Q: What does r2SCAN+rVV10 give for AlRu2Mo in Fm-3m, no. 225?
A: The volume per atom is 14.0 A^3/atom.

Task: estimate the PET-MAD-S 1.6 (machine-learned potential) result for AuCs2F4 in I4/mmm, no. 139 (biaxial ε_∥ = -1.2%, (001) plane).
Answer: volume per atom 21.5 A^3/atom

Task: estimate the DFT (LDA) result for Zr2Ta in P3m1.
Answer: volume per atom 19.8 A^3/atom

Task: estimate the PET-OMat-S (machine-learned potential) result for tetragonal TlS in I4/mcm, no. 140.
Answer: volume per atom 27.7 A^3/atom
In experiments on TlS (I4/mcm), the volume is 25.76 Å³/atom (diffraction).

Task: estimate the DFT-PBEsol result for AlGaInSb3 in P3m1, no. 156.
Answer: volume per atom 30.7 A^3/atom

Q: What does Stillinger-Weber (force field) give for ordered Cd0.75Zn0.25Se in Pm, no. 6 (+0.8% strain applied along the [100] axis)?
A: The volume per atom is 26.5 A^3/atom.

Q: What does PBE+D3(BJ) give for SnSSe in P-3m1?
A: The volume per atom is 24.0 A^3/atom.

Task: estimate the DFT-PBE result for InGe in F-43m, no. 216.
Answer: volume per atom 30.7 A^3/atom

Q: What does PET-OMAD-S (machine-learned potential) give for AlGa5In2N8 in P3m1, no. 156 (biaxial ε_∥ = +0.8%, (0001) plane)?
A: The volume per atom is 12.4 A^3/atom.

Task: estimate the rVV10 result for ordered TlCl0.5I0.5 in Amm2, no. 38.
Answer: volume per atom 35.8 A^3/atom

Task: estimate the PET-OMAD-S (machine-learned potential) result for VTa4C5 in I4/mmm, no. 139.
Answer: volume per atom 10.6 A^3/atom

Q: What does DFT-PBE give for NbFePb2O6 in P4/mmm, no. 123 (biaxial ε_∥ = -1%, (100) plane)?
A: The volume per atom is 12.9 A^3/atom.

Task: estimate the MACE-MPA-0 (machine-learned potential) result for Ge3Sn3N8 in Pm.
Answer: volume per atom 14.9 A^3/atom

Task: estimate the DFT-PBEsol result for AlPtW3Nb3 in R3, no. 146.
Answer: volume per atom 16.1 A^3/atom

Task: estimate the DFT-PBEsol result for Pd2Ru3Ge2Si3 in Cmmm, no. 65 (external pressure of 3 GPa).
Answer: volume per atom 13.2 A^3/atom

Q: What does DFT-PBE give for GeCO4 in F-43m, no. 216?
A: The volume per atom is 15.5 A^3/atom.

Q: What does SCAN give for VTa4N5 in P-6m2, no. 187 (biaxial ε_∥ = -0.8%, (0001) plane)?
A: The volume per atom is 10.2 A^3/atom.

Task: estimate the DFT-PBEsol result for SnMoS4 in Imma (at 0.5 GPa).
Answer: volume per atom 21.5 A^3/atom

Task: estimate the rev-vdW-DF2 result for TaMoW2 in F-43m.
Answer: volume per atom 16.2 A^3/atom

Task: estimate the DFT-PBEsol result for SiO2 in P6_322, no. 182.
Answer: volume per atom 16.0 A^3/atom
Experimentally, SiO2 (P3121) has a volume of 12.56 Å³/atom (diffraction).

Task: estimate the MACE-MPA-0 (machine-learned potential) result for ReMn5Pt2 in Amm2 (-0.8% uniaxial strain along [001]).
Answer: volume per atom 13.6 A^3/atom

Task: estimate the DFT-PBEsol result for ordered WGe0.5Si1.5 in Cmmm, no. 65 (-3% strain applied along the [100] axis).
Answer: volume per atom 13.5 A^3/atom

Task: estimate the DFT-PBEsol result for In2Ag3Au in P-6m2, no. 187 (external pressure of 4 GPa).
Answer: volume per atom 17.9 A^3/atom

Task: estimate the DFT-r2SCAN result for ordered AuCl0.5Br0.5 in P3m1, no. 156.
Answer: volume per atom 25.7 A^3/atom

Task: estimate the GFN1-xTB (tight binding) result for MoWS3Se in P3m1, no. 156.
Answer: volume per atom 17.7 A^3/atom

Q: What does DFT-r2SCAN give for Zn2Hg3Mg3S8 in C2/m, no. 12?
A: The volume per atom is 20.7 A^3/atom.

Q: What does DFT-PBEsol give for BaHF in F-43m, no. 216?
A: The volume per atom is 19.9 A^3/atom.

Task: estimate the DFT-PBEsol result for Al2NP in P3m1, no. 156 (external pressure of 20 GPa).
Answer: volume per atom 13.1 A^3/atom

Task: estimate the MACE-MPA-0 (machine-learned potential) result for SnTiBa2O6 in Pmm2, no. 25.
Answer: volume per atom 14.0 A^3/atom

Q: What does PBE+D3(BJ) give for Sr2TeCl2 in Ibam, no. 72?
A: The volume per atom is 38.5 A^3/atom.

Q: What does DFT-PBEsol give for TaNbS5 in P2/m?
A: The volume per atom is 23.9 A^3/atom.

Q: What does DFT-PBEsol give for Nb2TaK3O9 in Cmmm, no. 65 (-1% strain applied along the [010] axis)?
A: The volume per atom is 12.6 A^3/atom.